Q: What does r2SCAN+SOC give for Zr3Ti3Zn2Si (space group P-62m)?
A: The volume is 18.1 Å³/atom.

Task: estimate the r2SCAN+rVV10 result for the lanthanum nickel germanide LaNiGe (space group P4/nmm).
Answer: volume 20.6 Å³/atom

Q: What does PET-OMAD-S (machine-learned potential) give for the Pd-Mg compound Pd₃Mg (space group I4/mmm)?
A: The volume is 14.9 Å³/atom.

Task: estimate the MACE-MPA-0 (machine-learned potential) result for Sr₂SnO₄ (strontium orthostannate) (space group Cmce) (under an applied pressure of 10 GPa).
Answer: volume 14.2 Å³/atom

Task: estimate the r²SCAN result for the rubidium gold bromide Rb₂AuBr (space group Fm3̄m).
Answer: volume 35.3 Å³/atom

Q: What does HSE give for the lithium gold phosphide LiAuP₂ (space group C2/m)?
A: The volume is 19.3 Å³/atom.

Q: What does MACE-MPA-0 (machine-learned potential) give for GeGa₂O₄ (space group Ama2) (under biaxial strain of +2% in the (010) plane)?
A: The volume is 15.8 Å³/atom.

Task: estimate the PET-OMat-S (machine-learned potential) result for the Hf-Zr-Mn compound HfZrMn₄ (space group F4̄3m) (uniaxial [110] strain of +0.5%).
Answer: volume 14.3 Å³/atom

Q: What does rigid-ion Morse (force field) give for the gadolinium copper oxide GdCuO₂ (space group P6₃/mmc) (under biaxial strain of -2% in the (0001) plane) (remark: doubtful: it relaxed to a cell whose proportions differ from the given one's by over 8%)?
A: The volume is 15.3 Å³/atom.

Q: What does HISS give for Cd₅SnS₄Se₂ (space group P3̄m1)?
A: The volume is 21.6 Å³/atom.

Q: What does r2SCAN+D4 give for Ba₂OTe (space group P4/nmm)?
A: The volume is 32.0 Å³/atom.
Experimentally, it has a volume of 31.49 Å³/atom (200 K, diffraction).

Q: What does DFT-LDA give for linzhiite (iron disilicide) (uniaxial [001] strain of +1%)?
A: The volume is 12.0 Å³/atom.
Experiment gives unstrained FeSi2 (P4/mmm) a volume of 12.88 Å³/atom (diffraction).